| formula | symmetry | case | method | remark | volume [A^3/atom] | experiment |
|---|---|---|---|---|---|---|
| Ga2AlBN4 | P-42m | +0.75% biaxial strain in the (001) plane | DFT-r2SCAN | - | 10 | - |
| 1T-hafnium diselenide | P-3m1, trigonal | at 6 gigapascals | r2SCAN+rVV10 | - | 22 | - |
| BaCaZn<sub>2</sub>Si<sub>2</sub> | P-3m1, trigonal | - | DFT-r2SCAN | - | 24 | - |
| Be<sub>2</sub>HgZnSe<sub>4</sub> | Cm, monoclinic | - | DFT-PBEsol | - | 21 | - |
| AgZnInSe3 | P1 | - | HISS | - | 26 | - |
| InGaPAs | P3m1 | - | HISS | - | 24 | - |
| B<sub>2</sub>NP | P3m1, trigonal | - | PET-OMAD-S (machine-learned potential) | - | 9 | - |
| GaAl<sub>3</sub>As<sub>4</sub> | P3m1, trigonal | - | DFT-r2SCAN | - | 23 | - |
| Bi2Te3 | C2/m | - | DFT (LDA) | - | 33 | Bi2Te3 (R-3m): volume = 33.87 Å³/atom (diffraction) |
| GaAl4Sb3As2 | R3m | - | SevenNet-0 (machine-learned potential) | - | 28 | - |
| MoGaO<sub>4</sub> | Cmmm, orthorhombic | - | PET-OMat-S (machine-learned potential) | doubtful: it relaxed to a cell whose proportions differ from the given one's by over 8% | 11 | - |
| Sr<sub>2</sub>MgBN<sub>3</sub> | P4/mmm, tetragonal | - | DFT-HSE06 | - | 16 | - |
| InNiSb | F-43m | - | r2SCAN+rVV10 | - | 20 | - |
| lanthanum oxytelluride (La<sub>2</sub>O<sub>2</sub>Te) | I4/mmm, tetragonal | - | DFT-r2SCAN | - | 22 | volume = 22.13 Å³/atom (diffraction) |
| P<sub>4</sub>Te<sub>3</sub> | R-3m, rhombohedral | at 1.5 gigapascals | HSE06+D3(BJ) | - | 20 | - |
| Ta<sub>2</sub>Se | P4/nmm, tetragonal | +3% (001) biaxial strain | SCAN+rVV10 | - | 20 | unstrained Ta2Se (P4/nmm): volume = 18.67 Å³/atom (diffraction) |